DFT results

PtNi2Cu3(11-20) surface (P-6m2), t_film = 5.2 Å by HSE06 → computed energy gap 0.00 eV
TiCoCu2 (Fmmm) by HSE06 → computed energy gap 0.00 eV
Cu7Zn2 (P-62m) by HSE06 → computed energy gap 0.00 eV
Ga6SbAs5(10-10) surface (P31m), t_film = 6.1 Å by PBEsol → computed energy gap 0.65 eV
AgSnMnTe3 (P21/m) by PBEsol → computed energy gap 0.00 eV
NbAu2(11-20) surface (P6/mmm), t_film = 11.6 Å by HISS → computed energy gap 0.00 eV
CsNa5As2 (P3m1) by r2SCAN → computed energy gap 0.21 eV
LaLuO3 (P63/mmc) by TM → computed energy gap 2.95 eV [observed: LaLuO3 (Pnma): optical gap 5.6 eV (at an unstated temperature, on a single crystal)]
Zr2ZnAl, thin (100)-oriented layer, film thickness ca. 11 Å, Miller indices {110} in the underlying tetragonal lattice, Tl substitution at the outermost Al positions by vdW-DF2 → computed energy gap 0.00 eV
FeAuZn(101) surface (P4/nmm), t_film = 11.3 Å by PBEsol → computed energy gap 0.00 eV
PtSiS, thin (100)-oriented layer, film thickness ~9 Å by HSE06 → computed energy gap 0.63 eV
MoSi2-type Au2Al (I4/mmm) by vdW-DF-cx → computed energy gap 0.00 eV [observed: Au2Al (phase not stated): band gap 0 eV (metallic, no gap)]
PdNiF6(11-20) surface (R-3), t_film = 7.4 Å by PBEsol+U → computed energy gap 0.78 eV
Y3CoAl3Sn2 (P-62m) by HSE06 → computed energy gap 0.00 eV
IrPt8(110) surface (I4/mmm), t_film = 11.7 Å by vdW-DF-cx → computed energy gap 0.00 eV
monoclinic double perovskite Sr2ScNbO6(010) surface, t_film = 11.4 Å by HSE06 → computed energy gap 4.48 eV